Task: estimate the LDA result for a 2D form of rhombohedral antimony telluride (#166) (3 layers).
Answer: calculated smallest valence-to-conduction band gap at the same k-point 0.238 eV

Q: What does r²SCAN give for the (110) surface plane of cubic indium nitride (8.9 Å film)?
A: The mean distance to the closest neighbouring atom is 2.121 Å, the vertical distance between the film's topmost and bottommost nuclei is 7.157 Å and the minimum interatomic distance is 2.063 Å.

Q: What does PBE give for trigonal lithium hexafluorozirconate (#162)?
A: The calculated largest gap near EF is 6.869 eV and the calculated gap between the highest occupied and lowest unoccupied levels is 6.869 eV.

Task: estimate the SevenNet-0 (machine-learned potential) result for a neutral Mg-on-Cd antisite defect in a sheet of MgCdI4 (36-atom cell, from the pure elements).
Answer: formation energy -1.38 eV

Task: estimate the PBE result for the (11-20) surface plane of rhombohedral HfZrCN (#160) (4.9 Å film).
Answer: density of electronic states g(E) within roughly 0.2 eV on either side of the Fermi level 0.411 states/eV per atom

Q: What does PBE give for the (11-20) surface of MgCdZnO3 (P3m1) (4.7 Å film)?
A: The valence band maximum below the vacuum level is 5.38 eV.

Q: What does r2SCAN+D3(BJ) give for BiSbSe2Te (R3m)?
A: The calculated smallest valence-to-conduction band gap at the same k-point is 0.792 eV.
In experiments on BiSbSe2Te (tetradymite solid solution, R-3m), the band gap is 0.3 eV (77 K, scanning tunneling spectroscopy).

Q: What does PBEsol give for HfMoWTiO8 (Pm) (remark: doubtful)?
A: The highest spin magnetic moment among all atomic sites is 1.076 μ_B.

Q: What does PBEsol+D3(BJ) give for Ga5AlAs6 (Pm)?
A: The calculated largest gap near EF is 0.588 eV and the calculated gap between the highest occupied and lowest unoccupied levels is 0.588 eV.

Task: estimate the HSEsol result for the (11-20) surface plane of trigonal CdPbSeTe (#156) (4.6 Å film).
Answer: calculated energy band gap 2.51 eV

Task: estimate the r²SCAN result for a neutral H interstitial in TaWN2 (Pmm2) (24-atom cell, from the pure elements).
Answer: formation energy 1.56 eV

Task: estimate the PBE result for the (110) surface plane of 3C-silicon carbide (#216) (9.3 Å film, hydrogen-capped).
Answer: valence band maximum below the vacuum level 5.11 eV

Task: estimate the r2SCAN+rVV10 result for the (010) surface of Hf2VCN2 (Imm2) (4.4 Å film) (remark: not the ground state; doubtful: it includes the strain energy of another functional's geometry).
Answer: specific surface energy 1.89 J/m2

Task: estimate the HSEsol result for the (100) surface plane of orthorhombic BaScO2I (#63) (12.1 Å film).
Answer: calculated smallest valence-to-conduction band gap at the same k-point 3.037 eV

Task: estimate the PBEsol result for a neutral Sn monovacancy in orthorhombic GeSiCSn (#31) (32-atom cell) (remark: doubtful: the result may have an error that comes from the set-up or the analysis).
Answer: mean outward displacement of first-shell atoms from the defect site 0.315 Å

Q: What does r²SCAN give for the (110) surface plane of monoclinic indium germanate (10.5 Å film)?
A: The valence band maximum below the vacuum level is 7.73 eV.

Q: What does PBE give for the (100) surface plane of tetragonal TiBrCl (#129) (11.5 Å film)?
A: The highest spin magnetic moment among all atomic sites is 1.478 μ_B.

Q: What does PBE give for the (110) surface of anatase TiO2 (I41/amd) (5.3 Å film)?
A: The calculated smallest valence-to-conduction band gap at the same k-point is 2.896 eV.
When bulk TiO2 (anatase, I41/amd) is measured, the smallest direct gap is 3.5 eV.

Task: estimate the PBEsol result for orthorhombic platinum silicide.
Answer: a 5.559 Å, length of lattice vector b 3.624 Å and lattice parameter c 5.910 Å
Experiment gives PtSi (Pnma) a = 5.595, b = 3.603, c = 5.932 Å (diffraction, on the paper's own axes).

Q: What does WC give for the (110) surface plane of tetragonal InLiO (#123) (10.4 Å film) (remark: doubtful: it includes the strain energy of another functional's geometry)?
A: The specific surface energy is 0.44 J/m2.

Q: What does PBE give for the (10-10) surface plane of hexagonal NbReSi (#189) (17.9 Å film)?
A: The specific surface energy is 2.55 J/m2.

Q: What does PBE+D3 give for neutral interstitial Te in trigonal InGa3Te4 (#156) (32-atom cell)?
A: The calculated gap between the highest occupied and lowest unoccupied levels is 0.087 eV.

Task: estimate the PBE result for the (100) surface of Mn2Al5 (P4/mbm) (4.4 Å film).
Answer: specific surface energy 1.62 J/m2

Task: estimate the PET-MAD-S 1.6 (machine-learned potential) result for orthorhombic Cs2NF (#44).
Answer: ΔEf -0.42 eV per atom